Computed values

With HSE06, we obtain for CuZnGeO4 [P4_122, #91] a largest local moment of 0.76 μB, a spontaneous magnetization of 0.00 T and an energy advantage of parallel spin alignment over the best alternative arrangement of -7 meV per magnetic atom.
With r2SCAN+U, we obtain for La2TiVO6 [P2_1/c, #14] a largest local moment of 2.04 μB, a spontaneous magnetization of 0.00 T and an energy advantage of parallel spin alignment over the best alternative arrangement of -18 meV per magnetic atom.
With r2SCAN, we obtain for Sc3Ni5B2 [P4/mbm, #127] (remark: the magnetic order is undecided) a largest local moment of 0.17 μB, a spontaneous magnetization of 0.07 T, a magnitude of the spin polarization at the Fermi level of 8 % and an energy advantage of parallel spin alignment over the best alternative arrangement of 2 meV per magnetic atom.
With r2SCAN, we obtain for V7S12 [C2/m, #12] a largest local moment of 1.61 μB, a spontaneous magnetization of 0.32 T, a magnitude of the spin polarization at the Fermi level of 100 % and an energy advantage of parallel spin alignment over the best alternative arrangement of 4 meV per magnetic atom.
With r2SCAN, we obtain for Cr2WMo2O12 [Pbcn, #60] a largest local moment of 2.31 μB, a spontaneous magnetization of 0.00 T and an energy advantage of parallel spin alignment over the best alternative arrangement of -16 meV per magnetic atom.
With r2SCAN+U, we obtain for Sr2Ca4Mn5TiO18 [P-3, #147] a largest local moment of 2.54 μB, a spontaneous magnetization of 0.00 T and an energy advantage of parallel spin alignment over the best alternative arrangement of -28 meV per magnetic atom.
Calculations on Ni3Mn3V4O16 [C2] with r2SCAN+U (remark: the magnetic order is undecided) yield a largest local moment of 4.12 μB, a spontaneous magnetization of 0.44 T and an energy advantage of parallel spin alignment over the best alternative arrangement of -6 meV per magnetic atom.
With r2SCAN, we obtain for Co2MnS4 [Fd-3m, #227] a largest local moment of 3.90 μB, a spontaneous magnetization of 0.00 T and an energy advantage of parallel spin alignment over the best alternative arrangement of -66.4 meV per magnetic atom.
With r2SCAN+U+rVV10, we obtain for K3Co5O10 [C2221] a largest local moment of 1.05 μB, a spontaneous magnetization of 0.00 T and an energy advantage of parallel spin alignment over the best alternative arrangement of -11 meV per magnetic atom.
With r2SCAN+rVV10, we obtain for In15CmTe8Se16 [Cm, #8] (remark: the magnetic order is undecided) a largest local moment of 6.73 μB, a spontaneous magnetization of 0.06 T and an energy advantage of parallel spin alignment over the best alternative arrangement of 0.0 meV per magnetic atom.
With r2SCAN+U, we obtain for Ca5Mo4O16(AsO4) [I41/a] a largest local moment of 0.15 μB, a spontaneous magnetization of 0.03 T, a magnitude of the spin polarization at the Fermi level of 100 % and an energy advantage of parallel spin alignment over the best alternative arrangement of 5 meV per magnetic atom.
Calculations on ScMnFe5InSn5 [Cmmm, #65] with r2SCAN yield a largest local moment of 3.34 μB, a spontaneous magnetization of 0.01 T, a magnitude of the spin polarization at the Fermi level of 8 % and an energy advantage of parallel spin alignment over the best alternative arrangement of -11 meV per magnetic atom.
With r2SCAN, we obtain for Mn3Al2B2 [Cmmm, #65] a largest local moment of 2.97 μB, a spontaneous magnetization of 0.00 T, a magnitude of the spin polarization at the Fermi level of 0.00 % and an energy advantage of parallel spin alignment over the best alternative arrangement of -45 meV per magnetic atom.
Calculations on Cu3NiO6 [Cmmm, #65] with r2SCAN (remark: the magnetic order is undecided) yield a largest local moment of 0.95 μB, a spontaneous magnetization of 0.26 T, a magnitude of the spin polarization at the Fermi level of 7 % and an energy advantage of parallel spin alignment over the best alternative arrangement of -2 meV per magnetic atom.
Calculations on CaNi2O2 [I41/amd] with r2SCAN yield a largest local moment of 0.89 μB, a spontaneous magnetization of 0.36 T, a magnitude of the spin polarization at the Fermi level of 100 % and an energy advantage of parallel spin alignment over the best alternative arrangement of 24 meV per magnetic atom.
Calculations on Mn5Ga12 [Amm2, #38] with r2SCAN yield a largest local moment of 3.78 μB, a spontaneous magnetization of 0.17 T and a magnitude of the spin polarization at the Fermi level of 17 %.
With r2SCAN, we obtain for MnCo4Pt3 [R-3m, #166] a largest local moment of 3.88 μB, a spontaneous magnetization of 1.38 T, a magnitude of the spin polarization at the Fermi level of 47 % and an energy advantage of parallel spin alignment over the best alternative arrangement of 19 meV per magnetic atom.
With r2SCAN, we obtain for CaDyCo2Si2 [P4/nmm, #129] (remark: 4f moments left out) a largest local moment of 0.96 μB, a spontaneous magnetization of 0.00 T, a magnitude of the spin polarization at the Fermi level of 0.00 % and an energy advantage of parallel spin alignment over the best alternative arrangement of -21 meV per magnetic atom.
Calculations on Pb3CdRu4O14 [R-3m] with r2SCAN+U (remark: the magnetic order is undecided) yield a largest local moment of 1.15 μB, a spontaneous magnetization of 0.26 T, a magnitude of the spin polarization at the Fermi level of 33 % and an energy advantage of parallel spin alignment over the best alternative arrangement of 0.0 meV per magnetic atom.
Calculations on Ce16Cu2Zr3O40 [P-4, #81] with r2SCAN yield a largest local moment of 0.57 μB, a spontaneous magnetization of 0.00 T and an energy advantage of parallel spin alignment over the best alternative arrangement of -9 meV per magnetic atom.
Calculations on Co3AlB [Pm-3m] with r2SCAN (remark: the magnetic order is undecided) yield a largest local moment of 1.04 μB, a spontaneous magnetization of 0.00 T, a magnitude of the spin polarization at the Fermi level of 0.00 % and an energy advantage of parallel spin alignment over the best alternative arrangement of -4 meV per magnetic atom.
With r2SCAN, we obtain for V4Mn5Co [C2/m, #12] a largest local moment of 2.78 μB, a spontaneous magnetization of 0.44 T and a magnitude of the spin polarization at the Fermi level of 31 %.
With r2SCAN, we obtain for B2 HfCo a largest local moment of 1.44 μB, a spontaneous magnetization of 0.35 T, a magnitude of the spin polarization at the Fermi level of 63 % and an energy advantage of parallel spin alignment over the best alternative arrangement of 34.1 meV per magnetic atom.
Calculations on LiMg7V15AsO32 [P1, #1] with r2SCAN+U yield a largest local moment of 1.93 μB, a spontaneous magnetization of 0.02 T and an energy advantage of parallel spin alignment over the best alternative arrangement of -33 meV per magnetic atom.
With HSE06+D3, we obtain for CuIn2(AsF6)F8 [P-1, #2] a largest local moment of 1.28 μB, a spontaneous magnetization of 0.00 T and an energy advantage of parallel spin alignment over the best alternative arrangement of -135 meV per magnetic atom.
Calculations on Nb2FeAl3 [P63/mmc] with r2SCAN yield a largest local moment of 2.32 μB, a spontaneous magnetization of 0.00 T, a magnitude of the spin polarization at the Fermi level of 0.00 % and an energy advantage of parallel spin alignment over the best alternative arrangement of -78 meV per magnetic atom.
With r2SCAN, we obtain for RbCa3FeTa3O13 [P2_1, #4] a largest local moment of 3.03 μB, a spontaneous magnetization of 0.00 T and an energy advantage of parallel spin alignment over the best alternative arrangement of -12 meV per magnetic atom.
Calculations on K2PaCl6 [P2_1/c, #14] with r2SCAN+rVV10 (remark: the magnetic order is undecided) yield a largest local moment of 0.92 μB, a spontaneous magnetization of 0.04 T and an energy advantage of parallel spin alignment over the best alternative arrangement of 0.0 meV per magnetic atom.
Calculations on LiY11W12O48 [Cm] with r2SCAN+U (remark: the magnetic order is undecided) yield a largest local moment of 0.44 μB, a spontaneous magnetization of 0.13 T and an energy advantage of parallel spin alignment over the best alternative arrangement of 0.0 meV per magnetic atom.
With r2SCAN, we obtain for MgIr [P6_3/mmc, #194] (remark: the magnetic order is undecided) a largest local moment of 0.38 μB, a spontaneous magnetization of 0.13 T, a magnitude of the spin polarization at the Fermi level of 26 % and an energy advantage of parallel spin alignment over the best alternative arrangement of 1 meV per magnetic atom.
Calculations on Gd2YHO3ClF [P-3m1, #164] with r2SCAN+rVV10 yield a largest local moment of 6.85 μB, a spontaneous magnetization of 0.00 T and an energy advantage of parallel spin alignment over the best alternative arrangement of -4 meV per magnetic atom.
When CaMn2P2 (P-3m1) is measured, the ordered moment is 4.2 μB (single crystal, for Mn, 6 K, single-crystal neutron diffraction). With r2SCAN, we obtain for CaMn2P2 [P-3m1] a largest local moment of 3.84 μB, a spontaneous magnetization of 0.00 T and an energy advantage of parallel spin alignment over the best alternative arrangement of -407 meV per magnetic atom.